First-principles data

| Crystal | Symmetry | Case | Functional | Remark | Result | observed |
|---|---|---|---|---|---|---|
| MnGeO3 | R32 | - | HSE06 hybrid DFT | not the ground state | formation energy per atom -1.73 eV atom⁻¹ | - |
| Ti5Co4Ta | P4/mmm | - | DFT (PBEsol) | - | formation energy per atom -0.33 eV atom⁻¹ | - |
| GeSi4C | Imm2 | - | rev-vdW-DF2 | - | D(E) averaged from about 0.2 eV below to about 0.2 eV above E_F 0.028 states/eV per atom | - |
| PbZnCu2S4 | P-42m | - | PET-OMAD-S (machine-learned potential) | - | elastic modulus C44 33.88 GPa; ν (Hill average) 0.340; polycrystalline longitudinal sound velocity 4.329 km/s; polycrystalline transverse sound velocity 2.129 km/s; Debye temperature from elastic constants 261.6 K | - |
| Pt7Cr | I4/mmm | - | OFR2 | doubtful: it includes the strain energy of another functional's geometry | formation energy per atom -0.15 eV atom⁻¹ | - |
| AuPt4CrP | P4/mmm | - | LDA (VWN) | - | magnetic moment 0.53 Bohr magnetons per atom | - |
| titanite-type CaGe2O5 | C2/c | at 4 GPa | r2SCAN meta-GGA | - | m_e* 0.36 m₀ | - |
| FeY8Sb3Te4 | R-3m | - | r2SCAN meta-GGA | - | V/N 29.1 Å^3/atom | - |
| In2Au6Co | C2/m | - | OFR2 | - | magnetic moment 0.20 Bohr magnetons per atom | - |
| WC-type ZrTe | - | uniaxial [1-100] strain of +3% | WC | doubtful: the average over energy may be far from the value at the Fermi level itself, and can even change the other way | D(E) averaged from about 0.2 eV below to about 0.2 eV above E_F 0.159 states/eV per atom | - |
| Ga3Sc2YN6 | Cm | - | DFT (PBEsol) | - | hole effective mass m_h* harmonically averaged over directions 0.716 m₀ | - |
| NiTa2O6 | Cmmm | - | DFT (PBEsol) | not the ground state | threshold energy for strong absorption (10 per micrometer) 2.184 eV; reflectivity at 589 nm 25.39 %; 589 nm refractive index 2.973; optical extinction coefficient at a wavelength of 589 nm 0.394; 193 nm refractive index 1.759; optical extinction coefficient at a wavelength of 193 nm 1.294 | - |
| NaLiZnS2 | P3m1 | +0.75% biaxial strain in the (0001) plane | DFT (PBEsol) | - | m_e* 0.20 m₀ | - |
| C8H12O4 | P-1 | at 2 GPa | r2SCAN+D3(BJ) | doubtful | hole effective mass m_h* harmonically averaged over directions 2.167 m₀ | - |
| AlW3Nb3Ti | R3 | uniaxial [11-20] strain of +1.5% | MACE-MPA-0 (machine-learned potential) | - | V/N 16.9 Å^3/atom | - |
| RhAgTl2Cl6 | Fm-3m | - | PET-OMAD-S (machine-learned potential) | - | formation energy per atom -0.75 eV atom⁻¹ | - |
| NiPtZr2Si2 | R3m | - | DFT (PBEsol) | - | m_e* 1.45 m₀ | - |
| NiSc2In | P4/mmm | - | WC | - | D(E) averaged from about 0.2 eV below to about 0.2 eV above E_F 0.613 states/eV per atom; Fermi velocity averaged over the Fermi surface 4.341 10⁵ m/s | - |
| Ga4AlN3As2 | Cm | on the lattice of In4AlN3As2 | r2SCAN meta-GGA | doubtful: a control may not isolate what it is meant to, or may not be quite as described | D(E) averaged from about 0.2 eV below to about 0.2 eV above E_F 0.078 states/eV per atom | - |
| PF3 | Ama2 | -0.75% biaxial strain in the (100) plane | HSE06+D3 | - | calculated energy band gap 7.27 eV | - |
| PbCaSr | Pnma | +3.6% shear, axes [010] and [001] | mTASK | - | calculated E_g^dir 1.267 eV | - |
| Al2CuMo | P4/mmm | (100)-plane biaxial strain: -2.4% | DFT-LDA | - | D(E) averaged from about 0.2 eV below to about 0.2 eV above E_F 0.595 states/eV per atom; Fermi velocity averaged over the Fermi surface 3.636 10⁵ m/s; elastic strain energy 12.00 meV/atom; average in-plane stress (tensile positive) -6.357 GPa | - |
| GaAgSe2 | P3m1 | - | r2SCAN meta-GGA | - | formation energy per atom -0.38 eV atom⁻¹ | GaAgSe2 (I-42d): formation enthalpy -239.4 kJ/mol (298 K, EMF) |
| LaCuGa3 | I4mm | -1% uniaxial strain along [110] | MACE-MPA-0 (machine-learned potential) | - | V/N 19.5 Å^3/atom | unstrained LaCuGa3 (I4mm): volume 19.17 Å³/atom (293 K, diffraction) |
| Ta3ScB4 | Pmm2 | - | MACE-MPA-0 (machine-learned potential) | - | lowest zone-center optical phonon frequency (negative if imaginary) 115.4 cm⁻¹ | - |
| AgNi4 | I4/m | - | SevenNet-l3i5 (machine-learned potential) | - | V/N 12.2 Å^3/atom | - |
| Ni2LaGe2 | I4/mmm | - | DFT (PBEsol) | - | V/N 16.9 Å^3/atom | - |
| Y3Si7 | Cmmm | on the lattice of Y3Ge7 | BEEF-vdW | - | D(E) averaged from about 0.2 eV below to about 0.2 eV above E_F 0.426 states/eV per atom | - |
| Fe6Ga2N | Fm-3m | - | MACE-MPA-0 (machine-learned potential) | without LO-TO splitting | top zone-centre optical mode 477 cm⁻¹ | - |
| ordered In0.5Ga0.25Sc0.25N | Amm2 | - | r2SCAN-L | - | V/N 14.3 Å^3/atom | - |
| C6FCl2N3O6 | C2 | 1.5 GPa | LMBJ | - | m_e* 2.76 m₀ | - |
| HoSb2O4Cl | P4/mmm | - | revPBE0 | - | maximum site-projected spin moment 3.957 μ_B | - |